Simulation summary

1. Ag(NO3)2 (C2/c, #15), double counting: following, kelvin: 600: r2SCAN+DMFT at 600 K, paramagnetic calculated paramagnetic-phase band gap from dynamical mean-field theory 1.5 eV, largest long-time local moment (z component, paramagnetic DMFT) 0.74 Bohr magnetons, largest unscreened (instantaneous) local moment along one axis within DMFT 0.87 Bohr magnetons
2. Sr2ZnGe2O7 (P-421m): r2SCAN+rVV10 volume per atom 14.6 Å3/atom [experimental value: volume 14.75 Å³/atom (diffraction)]
3. orthorhombic BeSiN2 (Pna21), no spin: r2SCAN meta-GGA formation enthalpy -1.40 eV atom⁻¹
4. La2Sc2Ge2O (I4/mmm, #139), (001) surface: r2SCAN+rVV10 WF 2.31 eV
5. ordered HgTe0.25S0.75 (Pmn21, #31): r2SCAN+rVV10 density 7.70 g/cm³, energy relative to competing phases 46 meV per atom, atomization energy per atom 2.01 eV atom⁻¹, density of states at the Fermi level 0.00 per eV per atom
6. Ti3VMo (C2/m, #12): r2SCAN meta-GGA elastic shear modulus 49 GPa, Young's modulus 131 GPa
7. Fe3Rh4Si (R-3m, #166): r2SCAN meta-GGA volume per atom 13.1 Å3/atom
8. Sc5Pb3 (P63/mcm, #193), (10-10) surface: r2SCAN+rVV10 WF 4.64 eV
9. Zr3TiPb2N2 (P3m1, #156): r2SCAN meta-GGA elongation ratio of the Wulff shape 1.11, Wulff shape flatness 1, Wulff area ratio A_{hkl}/A_total for the dominant form 31 %, Wulff-shape surface energy Σγ_hkl A_hkl/ΣA_hkl 1.28 J m-2, nanoparticle formation energy (size 5 nm) -0.903 eV atom⁻¹, Wadell sphericity of the Wulff polyhedron 0.95
10. La3Mn4Sn4 (Immm, #71), (011) surface: r2SCAN meta-GGA (remark: on (011), O next to La and Mn, H to La and Sn) r2SCAN energy of H2O fragments coadsorbed on neighboring sites -1.81 eV
11. TeO3 (R-3c, #167): HSE06, of the electrons alone, at long wavelengths birefringence magnitude 0.071, refractive index 2.033
12. Te2O5 (P21, #4): r2SCAN+rVV10 volume per atom 13.8 Å3/atom [experimental value: volume 13.85 Å³/atom (diffraction)]